Formula  Space group  Method  Remark  Result  measured
CoMnV6  No. 38  SOGGA  doubtful: it includes the strain energy of another functional's geometry  ΔE_f -0.16 eV/atom  -
La6C2BiSb  No. 225  DFT (r2SCAN)  -  ΔE_f -0.70 eV/atom  -
ScCo2Sn  Pm-3m  HSE12s  -  mean density of states in a window of roughly ±0.4 eV centred on E_F 0.418 states/eV per atom; spin polarisation near the Fermi level -30.49 %; highest spin magnetic moment among all atomic sites 1.713 μB  ScCo2Sn (Fm-3m): ordered moment = 0.55 μB (for Co, magnetization at 5 K)
HgMg2Se3  No. 12  DFT (PBEsol)  -  ΔE_f -0.83 eV/atom  -